## PrPt4B in #191
r²SCAN results
mean atomic volume: 16.6 Å³/atom

## InSbSe in #6
rev-vdW-DF2 results
mean atomic volume: 33.6 Å³/atom

## LaBi17Sc6O36 in #1
r2SCANh results
mean atomic volume: 16.1 Å³/atom

## Mg5Te4Se in #156
r2SCAN+rVV10 results
mean atomic volume: 31.9 Å³/atom

## CaMg28Cr2VO32 in #42
HSE results
mean atomic volume: 9.6 Å³/atom

## SmHfF7 in #4
r²SCAN results
mean atomic volume: 16.0 Å³/atom

## K2B4O7 in #2
r²SCAN results
mean atomic volume: 11.9 Å³/atom
expt.: volume 11.92 Å³/atom (diffraction)

## MoMnAs2 in #31
r²SCAN results
mean atomic volume: 16.1 Å³/atom

## InAl7Si16O40(O2)4 in #1
r2SCAN+rVV10 results
mean atomic volume: 12.2 Å³/atom

## MgZnSi2P4 in #82
r²SCAN results
mean atomic volume: 19.9 Å³/atom

## Cu2HfSe3 in #12
r2SCAN+rVV10 results
mean atomic volume: 20.4 Å³/atom

## ThSnN in #129
HSE results
mean atomic volume: 23.0 Å³/atom

## BaPdP2O7 in #62
r²SCAN results
mean atomic volume: 14.6 Å³/atom

## Y16VRh15 in #225
r²SCAN results
mean atomic volume: 20.1 Å³/atom

## Lu3Co2Ga3 in Cmcm
r2SCAN+rVV10 results
mean atomic volume: 18.1 Å³/atom

## Ca3Pd4Ge4 in #71
r²SCAN results
mean atomic volume: 19.0 Å³/atom